Calculations on Ni6SbTe2 (space group I4mm) (+2% biaxial strain in the (110) plane) with DFT (PBEsol) yield a density of states N(E) averaged over approximately E_F ± 0.2 eV of 0.718 states/eV per atom. With rSCAN, we obtain for Zr2Ge2SeS (space group P4mm) (remark: doubtful) a density of states N(E) averaged over approximately E_F ± 0.2 eV of 0.124 states/eV per atom. With DFT (PBEsol), we obtain for orthorhombic CaMnPBr (space group Pmm2, orthorhombic) (cell parameters taken from CaMnAsBr) a density of states N(E) averaged over approximately E_F ± 0.2 eV of 0.203 states/eV per atom, an avg. Fermi velocity v_F of 2.485 10⁵ m/s, a spin polarisation in the vicinity of the Fermi level of -22.25 % and a largest local magnetic moment (spin contribution) of 4.277 μB. Calculations on tetragonal barium manganese arsenide (BaMn₂As₂) (space group I4/mmm, tetragonal) (+1% biaxial strain parallel to (110)) with DFT (PBEsol) yield a density of states N(E) averaged over approximately E_F ± 0.2 eV of 0.201 states/eV per atom, a largest local magnetic moment (spin contribution) of 3.114 μB, a total energy per atom referenced to zero strain of 1.377 meV/atom and a direction-averaged in-plane stress σ_ip (positive for tension) of 1.063 GPa. Measurements on unstrained BaMn2As2 (tetragonal ThCr2Si2-type, I4/mmm) find an ordered moment of 3.88 μB (for Mn, 10 K, neutron powder diffraction). With DFT (PBEsol), we obtain for tetragonal FePdNiPt (space group P4/mmm, tetragonal) (+1.2% biaxial strain parallel to (001)) a density of states N(E) averaged over approximately E_F ± 0.2 eV of 0.949 states/eV per atom, a spin polarisation in the vicinity of the Fermi level of -57.27 %, a largest local magnetic moment (spin contribution) of 3.090 μB, a total energy per atom referenced to zero strain of 2.957 meV/atom and a direction-averaged in-plane stress σ_ip (positive for tension) of 3.000 GPa. With DFT (r2SCAN), we obtain for orthorhombic Fe₅Co₂ (space group Fmmm, orthorhombic) (ε_biax = +2.4% in the (001) plane, all other strains zero) a density of states N(E) averaged over approximately E_F ± 0.2 eV of 0.430 states/eV per atom, a spin polarisation in the vicinity of the Fermi level of -41.70 % and a largest local magnetic moment (spin contribution) of 2.737 μB. With DFT (PBEsol), we obtain for cubic YScFe₄ (space group F-43m, cubic) a density of states N(E) averaged over approximately E_F ± 0.2 eV of 0.821 states/eV per atom, a spin polarisation in the vicinity of the Fermi level of 9.92 % and a largest local magnetic moment (spin contribution) of 1.600 μB. With DFT (PBEsol), we obtain for hcp Ag (space group P63/mmc) a density of states N(E) averaged over approximately E_F ± 0.2 eV of 0.288 states/eV per atom and an avg. Fermi velocity v_F of 13.29 10⁵ m/s. With LAK, we obtain for Hf3InN4 (space group Pm-3m) a density of states N(E) averaged over approximately E_F ± 0.2 eV of 0.296 states/eV per atom. With DFT (PBE), we obtain for rhombohedral Na₆CTe (space group R-3m, rhombohedral) a density of states N(E) averaged over approximately E_F ± 0.2 eV of 0.369 states/eV per atom. Calculations on orthorhombic CrWN₂ (space group Pmm2, orthorhombic) (+1% uniaxial strain parallel to [010]) with PW91 yield a density of states N(E) averaged over approximately E_F ± 0.2 eV of 0.632 states/eV per atom and an avg. Fermi velocity v_F of 3.351 10⁵ m/s. With DFT (PBE), we obtain for orthorhombic Ge₂CTe₆ (space group C222, orthorhombic) (remark: doubtful) a density of states N(E) averaged over approximately E_F ± 0.2 eV of 0.230 states/eV per atom.